{"formula": "CuZnVO4", "sg": "Cmcm", "xc": "PBEsol", "average volume per atom [Å^3/atom]": 10.8}
{"formula": "In-Ga-Bi compound InGa₅Bi₆", "sg": "P3m1, no. 156", "xc": "PET-OMAD-S (machine-learned potential)", "remark": "without LO-TO splitting", "highest-frequency Γ mode without LO–TO splitting [cm⁻¹]": 173}
{"formula": "Ni-In compound NiIn₂", "sg": "Fm3̄m, no. 225", "xc": "WC", "remark": "without LO-TO splitting", "highest-frequency Γ mode without LO–TO splitting [cm⁻¹]": 176}
{"formula": "HgGa₂Se₂Te₂", "sg": "C2, no. 5", "xc": "rMGGAC", "harmonic average of the effective mass of holes over crystal directions [m0]": 0.342}
{"formula": "beta-lead monoxide", "xc": "LDA", "average volume per atom [Å^3/atom]": 18.2, "observed": "volume 19.08 Å³/atom (diffraction)"}
{"formula": "Y5Pb2O12", "sg": "C2/m", "case": "on the lattice of Y5Ge2O12", "xc": "r2SCAN", "remark": "without LO-TO splitting", "highest-frequency Γ mode without LO–TO splitting [cm⁻¹]": 740}
{"formula": "CaLaCd₂Si₂ (calcium lanthanum cadmium silicide)", "sg": "Imm2, no. 44", "xc": "r²SCAN+rVV10", "remark": "doubtful: the cell and its end members may not have kept one structure", "mixing energy relative to LaCdSi and CaCdSi in the P63/mmc structure [meV per atom]": 24.49}
{"formula": "InFeF6", "sg": "P-1", "case": "-1.5% uniaxial strain along [11-20]", "xc": "r²SCAN+rVV10", "magnetic moment [μB/atom]": 0.00}